First-principles data

When lithium potassium tungstate (I-4, tetragonal) is calculated with GGA-PBEsol (remark: doubtful), the mh* (harmonic average over directions) is 5.529 m0.
We ran HSE on Mg4PdCu2 (R-3m, rhombohedral) and found that its density of states within about 0.2 eV of the Fermi energy is 0.322 states/eV per atom.
In experiments on C4H8N2O3 (P21) at ambient pressure, the optical gap is 4.95 eV (powder, 300 K, optical absorption onset). When C4H8N2O3 (P21, monoclinic) (P = 2 GPa) is calculated with SCAN, the calculated energy gap is 4.78 eV.
When La4Sc4Ge4CN (Cmmm, orthorhombic) (+1.6% [100] uniaxial strain) is calculated with PET-OMat-S (machine-learned potential), the strain energy Es is 2.980 meV/atom and the tension-positive uniaxial stress is 2.590 GPa.
When Nb2RhCu3Al2 (P3m1) is calculated with PET-OMat-S (machine-learned potential), the modulus of rigidity (Hill average) is 67.78 GPa, the Young's modulus E in the Hill approximation is 177.2 GPa, the stiffness matrix element C11 is 239.4 GPa, the stiffness matrix element C12 is 115.4 GPa, the stiffness matrix element C13 is 95.30 GPa and the stiffness matrix element C33 is 290.1 GPa.
We ran GGA-PBEsol on NaLiZnSe2 (P3m1) and found that its mh* (harmonic average over directions) is 0.446 m0, its modulus of rigidity (Hill average) is 20.51 GPa, its Young's modulus E in the Hill approximation is 51.76 GPa, its stiffness matrix element C11 is 75.72 GPa and its stiffness matrix element C12 is 29.13 GPa.
When Cd2Be2SSe3 (P3m1, trigonal) is calculated with GGA-PBEsol, the me* is 0.16 m0.
When Cr3Ni2 (P4/mmm, tetragonal) is calculated with DFT-LDA (remark: doubtful: it relaxed to a cell whose proportions differ from the given one's by over 8%), the lowest optical phonon frequency at Γ (imaginary shown as negative) is 86.84 cm⁻¹.
In the lab, C10H8Cl2F2N2Pt (P-1) shows a = 6.956, b = 7.019, c = 7.63 Å (150 K, diffraction structure determination, on the paper's own axes). We ran r²SCAN+D3(BJ) on C10H8Cl2F2N2Pt (P-1, triclinic) (P = 0.5 GPa) and found that its lattice parameter a is 6.657 Å, its cell length b is 6.966 Å, its length of lattice vector c is 7.446 Å, its mass density is 2.744 g/cm^3 and its mean nearest-neighbour distance is 1.277 Å.
When Y2PdMn3Sn4 (P-4m2, tetragonal) is calculated with PET-OMat-S (machine-learned potential) (remark: without LO-TO splitting), the top zone-centre optical mode is 246 cm⁻¹.
We ran r²SCAN on C16H4F6N2S2 (P-1, triclinic) (remark: doubtful) and found that its mh* (harmonic average over directions) is 5.540 m0.
When Ta2B (I4/mcm) (+1.5% biaxial strain in the (001) plane) is calculated with PET-OMAD-S (machine-learned potential), the strain energy Es is 7.703 meV/atom and the avg. in-plane stress (+ = tension) is 6.111 GPa.
Experimentally, PdSi (Pnma) has a volume of 14.51 Å³/atom (diffraction). When MnP-type palladium monosilicide is calculated with PET-OMat-S (machine-learned potential), the V/N is 15.1 Å^3/atom.
When Mn2FeNi3 (P4/mmm, tetragonal) is calculated with GGA-PBEsol, the lattice parameter a is 2.435 Å, the length of lattice vector c is 10.70 Å, the mass density is 8.953 g/cm^3 and the mean nearest-neighbour distance is 2.435 Å.
When Ti2W2CoAl7 (Imm2, orthorhombic) is calculated with PBEsol+DMFT, the largest local d moment surviving at long times in the paramagnet is 0.377 Bohr magnetons, the largest instantaneous d-electron local moment is 1.627 Bohr magnetons and the QP mass enhancement is 1.191.
When Ca5Pb4Al (P4/mmm, tetragonal) (P = 1 GPa) is calculated with r²SCAN (remark: doubtful: the k-mesh, or the interpolation on it, may be too coarse), the lattice parameter a is 3.698 Å and the length of lattice vector c is 20.62 Å.
When Ag7Tl (Fm-3m, cubic) is calculated with r²SCAN+rVV10 (remark: doubtful: the k-mesh, or the interpolation on it, may be too coarse), the density of states within about 0.2 eV of the Fermi energy is 0.203 states/eV per atom.
When Al3N2Sb (Immm, orthorhombic) is calculated with r²SCAN, the density of states within about 0.2 eV of the Fermi energy is 0.198 states/eV per atom.
When V5Rh6Ni (Immm) (-1% uniaxial strain along [100]) is calculated with GGA-PBEsol, the density of states within about 0.4 eV of the Fermi energy is 0.990 states/eV per atom, the strain energy Es is 0.748 meV/atom and the tension-positive uniaxial stress is -1.831 GPa.
We ran HSE on Cd3GeTe4 (Pm-3m) and found that its isotropic Poisson ratio (VRH) is 0.294, its polycrystalline P-wave velocity is 3.554 km s⁻¹, its aggregate shear-wave velocity VS is 1.921 km s⁻¹ and its elastic Debye temperature θD is 211.2 K.
We ran r²SCAN on YSc2AlN4 (Pmmm, orthorhombic) and found that its me* is 0.30 m0.
When SrY2F8 (P4/mmm, tetragonal) is calculated with GGA-PBEsol, the lowest optical phonon frequency at Γ (imaginary shown as negative) is 82.56 cm⁻¹.
When MgCr5S8 (F-43m, cubic) is calculated with r²SCAN, the density of states within about 0.4 eV of the Fermi energy is 0.285 states/eV per atom, the electron spin polarization in an energy window around EF is 99.98 % and the maximum site-projected spin moment is 3.332 Bohr magnetons.
When Al4P3Bi (I-42m, tetragonal) is calculated with PET-OMAD-S (machine-learned potential), the modulus of rigidity (Hill average) is 35.10 GPa, the Young's modulus E in the Hill approximation is 90.10 GPa, the stiffness matrix element C11 is 101.3 GPa, the stiffness matrix element C12 is 53.11 GPa, the stiffness matrix element C13 is 53.86 GPa and the stiffness matrix element C33 is 99.63 GPa.
When Ge2Ga2S5 (P-3m1, trigonal) is calculated with DFT-LDA, the V/N is 18.2 Å^3/atom.
When Ni3Al (L1_2, Pm-3m) is measured, the Young's modulus is 203.1 GPa. When Ni3Al (Pm-3m) is measured, the Poisson's ratio is 0.305 (polycrystal, 298 K). When Ni3Al (γ', Pm-3m) is measured, the shear modulus is 77 GPa (polycrystalline average). We ran r²SCAN on Ni3Al (I4/mmm) and found that its density of states within about 0.2 eV of the Fermi energy is 1.287 states/eV per atom, its average Fermi velocity is 1.806 10⁵ m/s, its modulus of rigidity (Hill average) is 72.37 GPa, its Young's modulus E in the Hill approximation is 193.9 GPa, its energy relative to the Pm-3m phase is 55.90 meV/atom and its isotropic Poisson ratio (VRH) is 0.340.
When CaO (Pm-3m) (at 2 GPa) is calculated with SCAN+rVV10, the mh* (harmonic average over directions) is 0.726 m0.
When Fr2NiH4 (I4/mmm, tetragonal) is calculated with HSE, the calculated energy gap is 2.51 eV.
We ran DSH on BaSiO3 (R-3m) and found that its calculated energy gap is 6.93 eV.
When Ti3Ga5 (Pmmm, orthorhombic) is calculated with PBEsol+DMFT, the largest local d moment surviving at long times in the paramagnet is 0.266 Bohr magnetons, the largest instantaneous d-electron local moment is 1.647 Bohr magnetons and the QP mass enhancement is 1.201.
We ran GGA-PBEsol on Rb4NaInLi2Te4 (I-42m) and found that its calculated energy gap is 0.94 eV.
We ran PET-MAD-S 1.6 (machine-learned potential) on LaCdIn (P63mc, hexagonal) and found that its V/N is 27.5 Å^3/atom.